DFT results

GW (G0W0@PBEsol) run on GeSi3O8 (space group C2/m), +1% biaxial strain in the (100) plane finished: calculated E_g^dir = 6.374 eV
HSE06 run on 4H-SiC (space group P63mc), at 10 GPa finished: calculated E_g^dir = 4.453 eV [experiment: SiC (cubic, F-43m) at ambient pressure: smallest direct gap 6.0 eV (300 K)]
LDA run on anatase TiO2 (space group I41/amd), +1.2% uniaxial strain along [001] finished: calculated E_g^dir = 2.415 eV [experiment: unstrained TiO2 (anatase, I41/amd): smallest direct gap 3.5 eV]
HSE06@PBE run on ordered InP0.75As0.25 (space group No. 38) finished: calculated E_g^dir = 1.023 eV
PBEsol run on gallium aluminum oxide (GaAlO3) (space group No. 148) finished: calculated E_g^dir = 3.728 eV [experiment: GaAlO3 (alloy, R-3c): band gap 6.45 eV (film, XPS energy-loss onset)]
r2SCAN run on sodium niobium sulfide (NaNbS2) (space group No. 194) finished: calculated E_g^dir = 1.496 eV
PBE0@PBE run on BaLiTeF (space group No. 129), biaxial ε_∥ = -2.4%, (110) plane finished: calculated E_g^dir = 4.019 eV
r2SCAN run on NaCl-type LiH, uniaxial strain ∥ [110]: +1.5% finished: calculated E_g^dir = 3.616 eV
HSE06@PBE run on BiSbTe3, 2D slab finished: calculated E_g^dir = 1.391 eV
HSE06+D3(BJ)-ATM run on Ge2SiN4 (space group No. 9) finished: calculated E_g^dir = 4.255 eV
PBE0 run on wurtzite AlN, lattice fixed to that of GaN finished: calculated E_g^dir = 5.568 eV [experiment: unstrained AlN (wurtzite, P63mc): band gap 6.1 eV (single crystal, 1.7 K, optical reflectance plus estimated exciton binding energy)]
HSE06@PBE run on Ag2Li2OI2 (space group No. 139), lattice fixed to that of Na2Li2OI2 finished: calculated E_g^dir = 3.521 eV
HSE06@PBE run on CsTlClF2 (space group No. 44) finished: calculated E_g^dir = 3.940 eV
PBEsol run on fluorite-type SrCl2 (space group Fm-3m) finished: calculated E_g^dir = 5.342 eV [experiment: band gap 7.5 eV]
BLYP run on BiSb3Te6, 2D slab finished: calculated E_g^dir = 0.978 eV
HSE06@PBE run on yttrium aluminum sulfide (YAlS3) (space group No. 167) finished: calculated E_g^dir = 2.393 eV
LAK run on tin bromide (SnBr2) (space group No. 164), lattice fixed to that of NiBr2 finished: calculated E_g^dir = 1.938 eV [experiment: unstrained SnBr2 (Pnma): band gap 3.4 eV]
HSEsol run on Mg6Se5Te (space group No. 146) finished: calculated E_g^dir = 3.353 eV
PBEsol run on Tl3I2Br (space group No. 187) finished: calculated E_g^dir = 1.891 eV
r2SCAN run on CdSnO2 (space group P4mm) finished: calculated E_g^dir = 1.310 eV
PBE run on SrC2N2S2 (space group C2/c), -2.4% uniaxial strain along [010], other dimensions held finished: calculated E_g^dir = 3.705 eV
HSE06@PBE run on lead cadmium telluride (PbCdTe2) (space group No. 156) finished: calculated E_g^dir = 1.928 eV
HSE06@PBE run on RbPF6 (space group R-3) finished: calculated E_g^dir = 9.983 eV
PBE run on strontium manganese oxide (SrMn2O4) (space group No. 15), uniaxial strain ∥ [100]: +0.5% finished: calculated E_g^dir = 1.196 eV
HSE06@PBE run on lithium aluminum tin oxide (LiAlSn2O6) (space group No. 146), biaxial ε_∥ = +1.2%, (0001) plane finished: calculated E_g^dir = 4.172 eV
HSEsol run on GeTiO3 (space group No. 148), -3% biaxial strain in (0001), no Poisson relaxation finished: calculated E_g^dir = 2.396 eV
HSE06 run on Pb3CdSSe3 (space group No. 160), biaxial ε_∥ = +2%, (0001) plane finished: calculated E_g^dir = 0.871 eV
HSE06@PBE run on RuIn3 intermetallic (space group No. 136), +3% [001] uniaxial strain, lateral dimensions fixed finished: calculated E_g^dir = 1.097 eV
HSE06@PBE run on spinel CdAl2S4 (space group Fd-3m) finished: calculated E_g^dir = 3.518 eV [experiment: CdAl2S4 (tetragonal, I-4): band gap 4.2 eV (approximate)]
PBEsol run on SrCaHfSnO6 (space group No. 82) finished: calculated E_g^dir = 4.125 eV
HSE06 run on zinc-blende Si0.5Ge0.5, uniaxial strain ∥ [111]: -2% finished: calculated E_g^dir = 2.476 eV
PBE run on HfZrGe2O8 (space group No. 82), uniaxial strain ∥ [001]: -4.5% finished: calculated E_g^dir = 3.989 eV